DFT results

formula; space group; theory; calculated direct band gap [eV]; calculated band-gap energy (incl. SOC) [eV]; observed
lithium metagermanate; Cmc21; hybrid DFT (HSE06); 5.73; 5.67; optical gap = 6.0 eV